We ran PBEsol on NaSb in P2₁/c and found that its volume per atom is 29 Å^3/atom. As measured, it has a volume of 29.80 Å³/atom (diffraction).
When Mn₆AuGaC₂ in P4/mmm ((100)-plane biaxial strain: +1%, cell clamped out of plane) is calculated with r2SCAN, the Fermi-level density of states is 0.480 states/eV per atom, the electron spin polarization in an energy window around EF is -4.94 % and the max. atomic spin moment ms is 3.077 μ_B.
We ran PBEsol on InGaAl2Sb4 in Pmm2 (at 2 GPa) and found that its volume per atom is 29 Å^3/atom.
When Ga3Li in Pm-3m (-2.4% biaxial strain in the (111) plane, other dimensions held) is calculated with PET-OMAD-S (machine-learned potential), the strain energy per atom is 9.068 meV atom⁻¹ and the mean in-plane normal stress in the tension-positive convention is -3.337 GPa.
When wurtzite AlSb in P63mc is calculated with r2SCAN, the calculated density is 4.178 g cm⁻³, the mean nearest-neighbour (NN) spacing is 2.675 Å, the unit cell dimension a is 4.359 Å, the c is 7.186 Å and the average distance from the Sb site to its 4 nearest neighbors is 2.678 Å. Experiment gives AlSb (sphalerite, F-43m) a density of 4.218 g/cm³.
When Ge3Si3N8 in P-6 (+2% uniaxial strain along [0001]) is calculated with PBE0@PBE, the theoretical minimum direct band gap is 5.399 eV.
We ran PET-OMat-S (machine-learned potential) on Si₃Ge₂Sn in P3m1 (under biaxial strain of +1.2% in the (0001) plane) and found that its strain energy per atom is 3.092 meV atom⁻¹ and its mean in-plane normal stress in the tension-positive convention is 1.690 GPa.
When HfTa3NbC5 in Imm2 (+1.5% biaxial strain in the (001) plane) is calculated with PET-OMat-S (machine-learned potential), the volume per atom is 12 Å^3/atom.
When AlB2-type vanadium diboride in P6/mmm is calculated with PBE, the volume per atom is 8 Å^3/atom. Measurements on it find a volume of 7.93 Å³/atom (295 K, diffraction).
We ran PBE on Li₂HfWO₆ in R3 (uniaxially strained by +3.6% along [0001]) and found that its volume per atom is 11 Å^3/atom.
We ran WC on V₂STe₂ in P6̄m2 (spin-paired calculation) and found that its volume per atom is 21 Å^3/atom.
When MoRu in P6̄m2 (under biaxial strain of +2.4% in the (0001) plane) is calculated with r2SCAN+SOC, the density of states within about 0.2 eV of the Fermi energy is 1.029 states/eV per atom, the average vF is 4.542 10⁵ m/s, the strain energy per atom is 28.87 meV atom⁻¹ and the mean in-plane normal stress in the tension-positive convention is 12.42 GPa.